Calculated properties

At the DFT-r2SCAN level, Nb3BC [Pmc21] shows a formation energy per atom of -0.51 eV per atom.
According to DFT-PBE, ZrHfTi2O8 [Pm] has a ZrTi3O8–ZrHf3O8 mixing energy (Pm endmembers as reference) of 5.494 meV per atom.
According to DFT-PBE, hcp Rh has a cell volume per atom of 14.1 Å³/atom. In the lab, Rh (Fm-3m) shows a volume of 13.75 Å³/atom (diffraction).
According to WC, NaLuS2 [R-3m] has a calculated largest energy gap near the Fermi level of 2.078 eV and a calculated gap between the highest occupied and lowest unoccupied levels of 2.078 eV.
At the SevenNet-0 (machine-learned potential) level, monoclinic In2Ge2O7 shows a formation energy per atom of -1.67 eV per atom.
According to r²SCAN+D3(BJ), a phosphorus dopant on a sulfur site (next to 2 Ta and 1 W) in TaW2MoS8 [Pmm2] (1 in 16) has a mean density of states in a window of roughly ±0.4 eV centred on EF of 0.230 states/eV per atom.
At the PBE+D3(BJ) level, an isolated sheet of V2PAsS6 [Cm] (2 layers) shows an average distance from each atom to its closest neighbor of 2.228 Å, a distance between the outermost atomic planes of 9.282 Å and an avg. interlayer spacing of 6.096 Å.
According to HSE06@PBE, the (11-20) surface plane of GaAlSb2 [R3m] (8.7 Å film) has an ionisation energy of 4.94 eV.
At the PET-MAD-S 1.6 (machine-learned potential) level, In2GaP2Sb [P3m1] shows a GH of 27.22 GPa, a VRH Young's modulus of 70.29 GPa, a single-crystal elastic constant C11 of 89.60 GPa, a single-crystal elastic constant C12 of 35.47 GPa, a single-crystal elastic constant C13 of 35.02 GPa and a single-crystal elastic constant C33 of 118.0 GPa.
At the DFT-PBEsol level, RhAuPb4 [I422] shows a mean density of states in a window of roughly ±0.4 eV centred on EF of 0.501 states/eV per atom.
According to PBE+D3(BJ), MoSSe [Cm] has a calculated Eg (direct) of 1.363 eV.
According to MACE-MPA-0 (machine-learned potential), the (110) surface plane of B2 AlPt [Pm-3m] (8.7 Å film) has a surface formation energy of 0.84 J/m2.
According to DFT-PBEsol, YInAl4N6 [Cm] has a cell volume per atom of 12.1 Å³/atom.
According to PET-OMAD-S+D3(BJ) (machine-learned potential), Sn substituting for P in Ga3PAs2 [P3m1] (1 in 4) has a substitution energy of 1.64 eV.
According to rev-vdW-DF2, B2CSe [R3m] has a formation energy per atom of 0.22 eV per atom.
According to AM05, Ba2SnPbHf4O12 [Pmm2] (remark: doubtful) has a harmonic average of the effective mass of holes over crystal directions of 2.071 m_e.
According to DFT-PBEsol, a neutral N interstitial in fluorite-type CoSi2 [Fm-3m] (24-atom cell) has a mean density of states in a window of roughly ±0.4 eV centred on EF of 0.299 states/eV per atom.
According to PBE+SOC, the (110) surface of L10 PdAu [P4/mmm] (6.0 Å film) has a calculated band gap of 0.00 eV.
According to MACE-MPA-0 (machine-learned potential), MgZn3O4 [Amm2] has a cell volume per atom of 12.9 Å³/atom.
According to PW91, the (100) surface of RbAuS [Cmcm] (6.6 Å film) has an E_vac − E_CBM of 2.39 eV.
At the DFT-PBE level, the neutral lithium vacancy in LiCaSb [P4/nmm] (under +1% of biaxial strain in the (001) plane (on the ordered crystal's own axes), 24-atom cell, from the pure elements) (remark: doubtful: it includes the strain energy of another functional's geometry) shows an E_f of 1.44 eV.
At the SCAN level, NaBS2 [P21/c] shows a calculated band gap of 2.39 eV.
According to DFT-PBEsol, the (0001) surface plane of omega-phase Ti (6.5 Å film) has a mean density of states in a window of roughly ±0.2 eV centred on EF of 1.284 states/eV per atom.
According to PBE+D3(BJ), an isolated sheet of MoReS4 [Cm] (3 layers) has a vacuum work function of 4.42 eV.
At the DFT-PBEsol level, an isolated sheet of SnGeSb4Se8 shows an E_vac − E_CBM of 4.88 eV.
At the DFT-PBE level, Fe5Co [Cmmm] shows a mean density of states in a window of roughly ±0.4 eV centred on EF of 0.926 states/eV per atom, a spin polarization near EF of 1.75 % and a highest spin moment of any atom of 2.503 μB.
At the DFT-PBE level, a gallium dopant on a germanium site in WGe2 [I4/mmm] (1 in 18) shows a mean density of states in a window of roughly ±0.4 eV centred on EF of 0.292 states/eV per atom.
According to PBE+D3(BJ), an isolated sheet of LiBiCl2Br2 [Cmmm] (5 layers) has an E_vac − E_CBM of 4.16 eV.
According to rSCAN, Ta2W2GeSi7 [Cm] (remark: doubtful: it includes the strain energy of another functional's geometry) has a formation energy per atom of -0.29 eV per atom.
At the rVV10 level, Ba2Pd4BiAs3 [I4mm] shows a mean density of states in a window of roughly ±0.4 eV centred on EF of 0.584 states/eV per atom.
At the PET-MAD-S 1.6 (machine-learned potential) level, a neutral Sb vacancy (site 1 of 2) in AgAlSb4O12 [P2/m] (36-atom cell, from the pure elements) shows an E_f of 9.11 eV.
According to DFT (LDA), an oxygen dopant on a carbon site in MgZrInC [P-6m2] (1 in 8) (remark: doubtful: the cell isn't fully relaxed) has a mean density of states in a window of roughly ±0.4 eV centred on EF of 0.278 states/eV per atom.